In experiments on unstrained ZrO2 (monoclinic, P21/c), the smallest direct gap is 5.3 eV (electron energy loss spectroscopy). When monoclinic zirconium dioxide (P21/c, monoclinic) (-3.6% uniaxial strain along [010], other dimensions held) is calculated with evGW0@r²SCAN, the theoretical smallest direct gap is 6.024 eV.
When Rb2LuGaBr3Cl3 (P1) is calculated with HSE, the theoretical band gap is 4.59 eV.
We ran GGA-PBEsol on TlSe3Cl (R3m, rhombohedral) and found that its lowest optical phonon at the zone centre (negative if imaginary) is -50.17 cm⁻¹.
We ran r²SCAN+SOC on LaZnAl (Imm2, orthorhombic) (+2% biaxial strain in the (001) plane) and found that its volume is 23.5 Å³ per atom.
When WRh (P4/nmm, tetragonal) is calculated with GGA-PBEsol, the elastic constant C33 is 387.2 GPa, the elastic constant C44 is 154.5 GPa, the Poisson's ratio (Hill average) is 0.336, the longitudinal speed of sound in a polycrystal is 5.312 km/s, the transverse speed of sound in a polycrystal is 2.642 km/s and the elastic Debye temperature is 361.2 K.
When ScCoC2 (Amm2, orthorhombic) is calculated with TM, the formation energy is -0.38 eV per atom.
We ran HSE on NbRhSi (F-43m, cubic) and found that its theoretical band gap is 1.11 eV.
When Al3As2Sb (P3m1, trigonal) is calculated with PBEsol+D3, the theoretical smallest direct gap is 0.765 eV.
We ran GGA-PBEsol on MnIr2Ga (Fm-3m, cubic) and found that its net magnetic moment is 1.01 μB per atom.
When BeHg3S2Se2 (Fmm2) (-1% biaxial strain in the (001) plane) is calculated with vdW-DF-cx (remark: doubtful: the gap is so narrow that the bands may be crossed or inverted), the theoretical band gap is 0.13 eV.
We ran GGA-PBEsol on SrCdO2 (R-3m) and found that its elastic constant C33 is 170.2 GPa, its elastic constant C44 is 42.53 GPa, its Poisson's ratio (Hill average) is 0.339, its longitudinal speed of sound in a polycrystal is 5.069 km/s, its transverse speed of sound in a polycrystal is 2.501 km/s and its elastic Debye temperature is 342.2 K.
When ZrTiPtSe6 (P3m1, trigonal) is calculated with r²SCAN+D3(BJ), the density of states within about 0.2 eV of the Fermi level is 0.154 states/eV per atom.
When BaAuZn2 (R-3m, rhombohedral) is calculated with SCAN (remark: doubtful: it includes the strain energy of another functional's geometry), the formation energy is -0.49 eV per atom.
When unstrained MnO (rock salt, paramagnetic, Fm-3m) is measured, the highest zone-centre phonon is 262.1 cm⁻¹ (300 K, inelastic neutron scattering). We ran GGA-PBEsol on manganese monoxide (MnO) (P63mc, hexagonal) (on the lattice of CdO) (remark: without LO-TO splitting) and found that its highest zone-center phonon frequency is 349 cm⁻¹.
We ran WC on LaPdZnGe2 (I-4m2, tetragonal) and found that its formation energy is -0.75 eV per atom.
When Mg3ZnO4 (P4/mmm, tetragonal) (-3% uniaxial strain along [100]) is calculated with HSE06+BSE, the refractive index at 589 nm with excitons is 1.936.
When TaZrMoS6 (P3m1, trigonal) is calculated with rVV10, the bulk modulus is 51 GPa.
When Ag4SSe (P4mm, tetragonal) is calculated with GGA-PBEsol, the formation energy is -0.02 eV per atom.
We ran r²SCAN+D3(BJ)-ATM on BaHfAs2O8 (C2/m, monoclinic) (remark: without LO-TO splitting) and found that its highest zone-center phonon frequency is 960 cm⁻¹.
When magnesium orthogermanate (Mg2GeO4) (I-42d, tetragonal) is calculated with GGA-PBEsol, the elastic constant C44 is 58.92 GPa, the highest zone-centre vibration of the computed cell is 754.9 cm⁻¹ and the Poisson's ratio (Hill average) is 0.283.
We ran BLYP on B2Al3N3P2 (R3m, rhombohedral) and found that its density of states within about 0.2 eV of the Fermi level is 0.108 states/eV per atom.
When antimony(V) oxide (Sb2O5) (Fdd2, orthorhombic) (+2% biaxial strain in the (001) plane, other dimensions held) is calculated with GGA-PBEsol, the theoretical smallest direct gap is 1.133 eV.
We ran AK13 on Zr3PbO8 (I-42m, tetragonal) and found that its mean electronic relative permittivity is 5.524, its long-wavelength refractive index (mean over directions) is 2.350 and its birefringence (extraordinary less ordinary index) is -0.167.
When Nb2Cr (I4/mcm, tetragonal) is calculated with r²SCAN+rVV10, the density of states within about 0.2 eV of the Fermi level is 1.159 states/eV per atom.
When ZrS2 (R-3m) is calculated with HSE06+D3(BJ), the theoretical smallest direct gap is 2.295 eV.
When Au4In2SnBi3Sb2 (I-42m) is calculated with GGA-PBEsol, the formation energy is -0.06 eV per atom.
We ran revTPSS on IrSi2 (Fm-3m, cubic) and found that its formation energy is -0.51 eV per atom.
When Ti2NiB2 (P4/mbm, tetragonal) is calculated with TPSS, the density of states within about 0.2 eV of the Fermi level is 0.668 states/eV per atom.
Experiment gives unstrained SiC (3-layer polytype, F-43m) a highest zone-centre phonon of 795 cm⁻¹ (Raman). We ran r²SCAN on 27R-silicon carbide (+3% uniaxial strain along [1-100], other dimensions held) (remark: without LO-TO splitting) and found that its highest zone-center phonon frequency is 945 cm⁻¹.
Experimentally, GaN (P63mc) has a formation enthalpy of -100 kJ/mol. When zinc-blende GaN (F-43m) is calculated with PET-OMat-S (machine-learned potential), the formation energy is -0.52 eV per atom.
When TiSnTe4 (P3m1, trigonal) (+1.5% biaxial strain in the (0001) plane) is calculated with r²SCAN+rVV10, the strain normal to the (0001) plane is -1.875 %.
When NaLiAgSb (F-43m) is calculated with B1WC, the theoretical smallest direct gap is 0.780 eV.